Simulation summary

tantala (No. 65), (010) surface, film thickness 6.5 Å by DFT-LDA → ionization energy 5.92 eV
ZrGeO4 (I41/a), (001) surface, 10.7 Å film by HSE06@PBE → ionization energy 8.82 eV
ZnMg₃O₄ (No. 12), (010) surface, film thickness 4.5 Å by DFT (PBEsol) → ionization energy 4.31 eV
AgCuIn2S4 (I-4), (100) surface, 5.6 Å film by HSE06 hybrid DFT → ionization energy 5.68 eV
Ga₃As₂Sb (No. 119), (100) surface, film thickness 8.2 Å by DFT (PBEsol) → ionization energy 4.66 eV
BaSeS₃ (No. 11), (100) surface, film thickness 16.3 Å by PBEsol+D3(BJ) → ionization energy 4.79 eV
2H-tin(IV) sulfide (No. 164), isolated sheet, 3 ML by PBEsol+D3 → ionization energy 6.55 eV; vs measured: SnS2 (P-3m1): ionisation energy 6.54 eV
zinc-blende indium(III) phosphide, (110) surface, film thickness 16.8 Å by DFT (PBE) → ionization energy 5.17 eV; vs measured: ionisation energy 5.85 eV ((110) face, photoemission)
GeSi₃O₈ (No. 65), (100) surface, film thickness 9.1 Å by r2SCAN meta-GGA → ionization energy 8.14 eV
strontium fluoride, (111) slab, ≈10 Å thick, F → Cl substitution at the outermost F sites by revPBE → ionization energy 8.53 eV
stishovite (silicon dioxide), (100) surface, film thickness 6.4 Å by HSE06@PBE → ionization energy 10.09 eV; vs measured: SiO2 (amorphous): ionisation energy 9.4 eV
alpha-GeTe (R3m), (11-20) surface, 4.2 Å film by HSE06@PBE → ionization energy 4.89 eV
Sc3InAlN5 (Cm), (010) surface, 8.9 Å film by r2SCAN meta-GGA → ionization energy 4.19 eV
In₃P₂As (No. 156), (112̄0) surface, film thickness 8.4 Å by DFT-LDA → ionization energy 5.25 eV
rutile SnO2 (P42/mnm), (100) surface, 11.9 Å film by HSE06@PBE → ionization energy 9.30 eV; vs measured: SnO2 (rutile, P42/mnm): ionisation energy 8.5 eV
β-silicon nitride, (0001) surface, film thickness 4.4 Å by HSE06@PBE → ionization energy 6.75 eV
ZnSn₃O₄ (No. 25), isolated sheet, 2 ML by PBE+D3(BJ) (remark: doubtful) → ionization energy 4.64 eV
K4HgP2 (R-3m), (11-20) surface, 8.4 Å film by r2SCAN meta-GGA → ionization energy 2.83 eV
ScAlN2 (P4/mmm), (110) surface, 6.4 Å film by HSE06 hybrid DFT → ionization energy 4.16 eV
Pb6S5Se (C2/m), (010) surface, 12.6 Å film by DFT (PBEsol) → ionization energy 4.51 eV
trigonal indium(III) sulfide (No. 164), isolated sheet, layer count 1 by HSE06@PBE → ionization energy 7.46 eV
arsenic tritelluride (No. 12), isolated sheet, layer count 1 by HSE06 hybrid DFT → ionization energy 5.05 eV
AgBa₂Sb (No. 225), (110) surface, film thickness 8.7 Å by PW91 → ionization energy 2.89 eV
boron nitride (No. 187), isolated sheet, layer count 1 by SCAN → ionization energy 6.07 eV